Computed values

VTi3C2N2 in Cm, ε_biax = -2.4% in the (001) plane
functional: PBEsol
density of states within about 0.2 eV of the Fermi level: 0.404 states/eV per atom
energy relative to the unstrained cell: 23.41 meV/atom
mean in-plane stress, positive in tension: -17.23 GPa

MoNaSO in R3m, ε_biax = -1% in the (0001) plane
functional: r2SCAN
density of states within about 0.2 eV of the Fermi level: 0.379 states/eV per atom
mean Fermi velocity: 4.723 10⁵ m/s
energy relative to the unstrained cell: 1.970 meV/atom
mean in-plane stress, positive in tension: -2.275 GPa

Al2NiRu in P4/mmm
functional: WC
density of states within about 0.2 eV of the Fermi level: 0.358 states/eV per atom
mean Fermi velocity: 5.240 10⁵ m/s
shear modulus (Hill average): 111.2 GPa
Young's modulus (Hill average): 280.9 GPa
elastic constant C11: 307.8 GPa
elastic constant C12: 144.7 GPa

SnGe in Imm2, +2% axial strain along [010] at fixed cross-section
functional: PBEsol
density of states within about 0.2 eV of the Fermi level: 0.098 states/eV per atom
energy relative to the unstrained cell: 2.931 meV/atom
uniaxial stress, positive in tension: 1.771 GPa

copper aluminum ditelluride in R-3m
functional: PBEsol
density of states within about 0.2 eV of the Fermi level: 0.459 states/eV per atom
mean Fermi velocity: 5.987 10⁵ m/s

ZrHf3C4 in Pm-3m, at the lattice parameters of Hf3TaC4
functional: WC
density of states within about 0.2 eV of the Fermi level: 0.128 states/eV per atom

CSi5 in P3m1
functional: PW91
density of states within about 0.2 eV of the Fermi level: 0.105 states/eV per atom

PbHgSSe in P4/mmm
functional: LDA
density of states within about 0.2 eV of the Fermi level: 0.312 states/eV per atom
mean Fermi velocity: 5.817 10⁵ m/s

Cu2AgPt in R-3m, at the lattice parameters of NiAgCu2
functional: PBE
density of states within about 0.2 eV of the Fermi level: 0.300 states/eV per atom
mean Fermi velocity: 9.693 10⁵ m/s

HfTiN2 in P-6m2, +2% uniaxial strain along [1-100], other dimensions held
functional: r2SCAN+rVV10
density of states within about 0.2 eV of the Fermi level: 0.259 states/eV per atom

MoW in Cmme
functional: PW91
density of states within about 0.2 eV of the Fermi level: 0.555 states/eV per atom
mean Fermi velocity: 7.242 10⁵ m/s

WTa2CN2 in Amm2, under uniaxial strain of -3% in the [010] direction
functional: PBE
density of states within about 0.2 eV of the Fermi level: 0.138 states/eV per atom
energy relative to the unstrained cell: 14.66 meV/atom
uniaxial stress, positive in tension: -13.61 GPa

Ni2Pd2GeSi3 in Pm, ε_biax = -1.5% in the (001) plane
functional: LAK
density of states within about 0.2 eV of the Fermi level: 0.323 states/eV per atom

MoNbN2 in Pmm2
functional: PBEsol
density of states within about 0.2 eV of the Fermi level: 0.394 states/eV per atom
mean Fermi velocity: 4.625 10⁵ m/s

MgCuPb2O4 in P4/mmm
functional: r2SCAN
density of states within about 0.2 eV of the Fermi level: 0.140 states/eV per atom

NbTi5 in Pmm2
functional: r2SCAN
density of states within about 0.2 eV of the Fermi level: 1.097 states/eV per atom

CuPt-ordered In2SbAs, ε_biax = -2.4% in the (0001) plane
functional: r2SCAN
remark: doubtful
density of states within about 0.2 eV of the Fermi level: 0.016 states/eV per atom

B2 MnNi in Pm-3m
functional: PBE
density of states within about 0.2 eV of the Fermi level: 0.758 states/eV per atom
mean Fermi velocity: 3.590 10⁵ m/s
spin polarisation near the Fermi level: -57.98 %
largest spin moment on one atom: 3.547 μB

NiPdCoMn in Pmm2
functional: r2SCAN
density of states within about 0.2 eV of the Fermi level: 0.523 states/eV per atom
mean Fermi velocity: 4.449 10⁵ m/s
spin polarisation near the Fermi level: -46.94 %
largest spin moment on one atom: 3.721 μB

face-centered cubic iridium
functional: LDA
density of states within about 0.2 eV of the Fermi level: 0.860 states/eV per atom
mean Fermi velocity: 8.334 10⁵ m/s
shear modulus (Hill average): 253.2 GPa
Young's modulus (Hill average): 628.8 GPa
elastic constant C11: 672.6 GPa
elastic constant C12: 273.0 GPa
experiment: shear modulus 210 GPa (fcc, 298 K, annealed), Young's modulus 517 GPa (polycrystal, annealed), C11 609 GPa, C12 242 GPa (single crystal, 300 K)

Ag2CuSn in Pmm2, +3% shear strain between [001] and [100]
functional: rev-vdW-DF2
density of states within about 0.2 eV of the Fermi level: 0.257 states/eV per atom

calcium disilicide in Fm-3m
functional: r2SCAN
density of states within about 0.2 eV of the Fermi level: 0.423 states/eV per atom
mean Fermi velocity: 6.033 10⁵ m/s
energy relative to the R-3m structure: 978.7 meV/atom

Ti5Se4 in I4/m, ε_biax = +1.5% in the (001) plane
functional: PBE
density of states within about 0.2 eV of the Fermi level: 0.792 states/eV per atom
energy relative to the unstrained cell: 4.386 meV/atom
mean in-plane stress, positive in tension: 2.363 GPa

CeOTe in P3m1, ε_biax = +1.6% in the (11-20) plane
functional: PBE
remark: doubtful
density of states within about 0.2 eV of the Fermi level: 0.732 states/eV per atom
spin polarisation near the Fermi level: 31.81 %